mBJ run on PbSrHf2O6 (Pmm2) finished: calculated band gap = 4.4 eV
r²SCAN run on scheelite thorium orthogermanate, +0.75% isotropic strain within the (001) plane finished: calculated band gap = 4.8 eV
HSE run on SnWO5 (Amm2) finished: calculated band gap = 1.2 eV
DFT-LDA run on SnPtS4 (P2/m) finished: calculated band gap = 0.6 eV
DFT-LDA run on InTaSe4 (P-6m2), at 1 GPa finished: calculated band gap = 0.0 eV
r²SCAN run on LiCuMn4S8 (F-43m), using the LiCuTi4S8 cell parameters finished: calculated band gap = 0.0 eV
LAK run on HfTiWSi6 (P2) finished: calculated band gap = 0.0 eV
r²SCAN0+D4 run on LaLuAl2O6 (I-42m), -1% uniaxial strain parallel to [110] finished: calculated band gap = 6.4 eV
vdW-DF-cx run on CdMgBr2I2 (Pmm2) finished: calculated band gap = 2.2 eV
GW (G0W0@PBE) run on PbSrTi2O6 (P4mm) finished: calculated band gap = 3.4 eV [experiment: Pb0.5Sr0.5TiO3 (alloy): optical gap 3.55 eV (film)]
PBE0@PBE run on vacancy-ordered double perovskite Rb2TeCl6 (Fm-3m) finished: calculated band gap = 4.1 eV [experiment: optical gap 2.38 eV (300 K, diffuse reflectance)]
GGA-PBEsol run on AlZn (P-6m2) finished: calculated band gap = 0.0 eV
GGA-PBEsol run on Sc2S3 (C2/m), +1% uniaxial strain along [010], other dimensions held finished: calculated band gap = 0.9 eV [experiment: Sc2S3 (Fddd): optical gap 2.53 eV (at an unstated temperature, by diffuse reflectance, on a powder)]
GGA-PBEsol run on In3GaS6 (R3), +1.5% isotropic strain within the (0001) plane finished: calculated band gap = 0.3 eV
DFT-LDA run on Cu2NiPbS4 (I-4), +1.6% uniaxial strain parallel to [001] finished: calculated band gap = 0.0 eV
GLLB-SC run on spinel Y2CdS4 (Fd-3m) finished: calculated band gap = 2.5 eV
GGA-PBE run on TiNbN2 (P4/mmm), +0.8% uniaxial strain along [001] finished: calculated band gap = 0.0 eV
AM05 run on BaSrRu2O6 (Amm2) finished: calculated band gap = 0.0 eV
PBE+D3(BJ) run on moncheite (platinum ditelluride), at 1.5 GPa finished: calculated band gap = 0.0 eV [experiment: PtTe2 (1T monolayer, P-3m1): band gap 0.51 eV (monolayer, film, scanning tunneling spectroscopy)]
GGA-PBE run on Ti3P2Te3 (P-62m) finished: calculated band gap = 0.0 eV
HSE06@PBE run on Li2TaNbO6 (C2) finished: calculated band gap = 5.7 eV
HSE06@PBE run on Be3HgO4 (I-42m) finished: calculated band gap = 3.1 eV
rev-vdW-DF2 run on WNb2C3 (P-3m1) finished: calculated band gap = 0.0 eV
HSE06@PBE run on MgZnO2 (P3m1), P3m1 order with 17% unlike pairs finished: calculated band gap = 3.1 eV [experiment: MgZnO2 (alloy, P63mc): band gap 4.5 eV (film)]